Computed values

Calculations on Ti2Pt2GeSi (R3m) (+0.8% biaxial strain in the (0001) plane) with optB88-vdW yield a calculated lowest direct bandgap of 1.154 eV. Calculations on YAl3N4 (Pm-3m) with GGA-PBE yield a calculated lowest direct bandgap of 1.509 eV. With PET-OMAD-S (machine-learned potential), we obtain for WTeO$_6$ (P4cc) (P = 2.5 GPa) a volume of 13 A^3/atom. Experiment gives GaP (F-43m) a band gap of 2.26 eV (300 K). Calculations on GaP (R$\bar{3}$m) with HSE06@PBE yield a calculated E$_g$ of 1.4 eV. In the lab, BaO (Fm-3m) shows a bulk modulus of 72 GPa (rock salt, 280 K, adiabatic, Hill average of single-crystal constants, ultrasonic pulse). With WC, we obtain for rock-salt BaO (Fm-3m) a bulk elastic modulus of 78 GPa. With GGA-PBEsol, we obtain for Ag$_3$Cu$_3$Sn$_2$ (Pm) (-1.5% (001) biaxial strain) a calculated E$_g$ of 0.0 eV. Calculations on an ultrathin sheet of Ga$_4$SeS$_3$ (+1.6% in-plane uniaxial strain perpendicular to the shortest lattice vector, other dimensions fixed) with r²SCAN+D3(BJ) yield an electron effective mass m* of 0.21 m₀. Calculations on W$_3$VS$_7$Se (P3m1) (-2.4% (0001) biaxial strain) with PBE+D3(BJ) yield a volume of 17 A^3/atom. Calculations on Ni$_2$GeSi (P2$_1$/m) with GGA-PBEsol yield an enthalpy of formation of -0.4 eV per atom. When SiO2 (P3221) is measured, the volume is 12.56 Å³/atom (298 K, diffraction). Calculations on low quartz (SiO$_2$) with Vashishta (force field) yield a volume of 13 A^3/atom. With SevenNet-l3i5 (machine-learned potential), we obtain for InAlSb$_2$ (P3m1) a volume of 33 A^3/atom. Calculations on Hf3ZrS8 (Cmmm) with SevenNet-l3i5 (machine-learned potential) yield an enthalpy of formation of -1.3 eV per atom. With GGA-PBE, we obtain for MoSnS$_4$ (Cmmm) (P = 3 GPa) a calculated E$_g$ of 0.0 eV. Calculations on W$_3$MoSe$_8$ (Pmm2) (+2.4% uniaxial strain parallel to [010]) with PBE+D3(BJ) (remark: doubtful) yield an electron effective mass m* of 0.75 m₀. With revPBE, we obtain for MgCdHg$_4$O$_6$ (P3m1) a volume of 18 A^3/atom. Calculations on wurtzite SiGe (P63mc) (+1% biaxial strain in the (0001) plane) with PET-OMat-S (machine-learned potential) yield a volume of 22 A^3/atom. Calculations on MgZnO$_2$ (R$\bar{3}$m) with GGA-PBE yield a lowest optical-branch frequency at the BZ center (negative for an imaginary mode) of 151.2 cm^-1, an orientationally averaged electronic relative permittivity ε$_r$,∞ of 4.066, a zero-frequency electronic refractive index (directional average) of 2.017 and a birefringence (n$_e$ − n$_o$) of -0.015. With GGA-PBEsol, we obtain for HfZrCN (R3m) (-0.8% biaxial strain in the (0001) plane) an a of 3.215 angstrom, a cell parameter along the c axis of 15.97 angstrom, a ρ of 10.31 g cm⁻³, a mean nearest-neighbour (NN) spacing of 2.272 angstrom, a minimum first-shell coordination distance d$_{min}$ of Zr of 2.290 angstrom and a maximum first-shell bond length around zirconium of 2.311 angstrom. With HSEsol, we obtain for ZnGePAs (P3m1) a calculated E$_g$ of 0.0 eV. Calculations on W7Mo (P-4m2) (+3% uniaxial strain along [110], other dimensions held) with r²SCAN yield a mean nearest-neighbour (NN) spacing of 2.622 angstrom, a minimum first-shell coordination distance d$_{min}$ of W of 2.522 angstrom and a maximum first-shell bond length around tungsten of 3.167 angstrom. With r²SCAN+rVV10, we obtain for vacancy-ordered double perovskite K2PtBr6 (Fm-3m) an electron effective mass m* of 0.51 m₀. When BaS (Fm-3m) is measured, the band gap is 4.0 eV. With GGA-PBE, we obtain for rock-salt BaS (Fm$\bar{3}$m) a calculated E$_g$ of 2.2 eV. Calculations on L12-ordered Fe$_3$Pd with r²SCAN yield an electronic DOS in a window of about ±0.2 eV centered on the Fermi energy of 0.972 states/eV per atom, a ⟨v$_F$⟩ of 3.121 10⁵ m/s, a spin polarization near E$_F$ of -75.45 % and a maximum local spin moment of 3.035 Bohr magnetons. With r²SCAN, we obtain for an ultrathin sheet of HfSTe (in-plane strain: -1.2%, biaxial) an ionization potential of 4.7 eV. Calculations on NaMoO3 (R-3c) (-0.5% biaxial strain in the (0001) plane) with GGA-PBEsol yield an a of 5.414 angstrom, a cell parameter along the c axis of 13.40 angstrom, a ρ of 4.888 g cm⁻³, a mean nearest-neighbour (NN) spacing of 2.048 angstrom, a minimum first-shell coordination distance d$_{min}$ of Mo of 1.930 angstrom and a maximum first-shell bond length around molybdenum of 1.930 angstrom. With LDA, we obtain for ZrMoRu$_2$N$_2$ (P4mm) (P = 4 GPa) a volume of 12 A^3/atom. In the lab, SrTiO3 (Pm-3m) at ambient pressure shows a volume of 11.91 Å³/atom (diffraction). Calculations on cubic SrTiO$_3$ (Pm$\bar{3}$m) (P = 5 GPa) with r²SCAN yield a volume of 12 A^3/atom. Calculations on K2TaSbO6 (P4/mmm) with SCAN (remark: doubtful) yield a harmonic mean of the directional hole effective masses of 1.239 m₀. With GGA-PBEsol, we obtain for TiSiO4 (P-6m2) (+3% uniaxial strain along [1-100]) a calculated lowest direct bandgap of 4.034 eV. Calculations on Mg$_2$InVO$_6$ (Cc) (+1% (001) biaxial strain) with GGA-PBE yield an E$_{strained}$ − E$_{unstrained}$ of 0.997 meV per atom and an average in-plane stress (tensile positive) of 1.451 GPa. With SCAN, we obtain for Sn2Si3CGe4 (Imm2) (+2% biaxial strain in the (001) plane) an electronic DOS in a window of about ±0.2 eV centered on the Fermi energy of 0.097 states/eV per atom. Calculations on V$_3$Sb$_2$O$_8$ (P2$_1$/c) with PBE+U yield an enthalpy of formation of -2.1 eV per atom.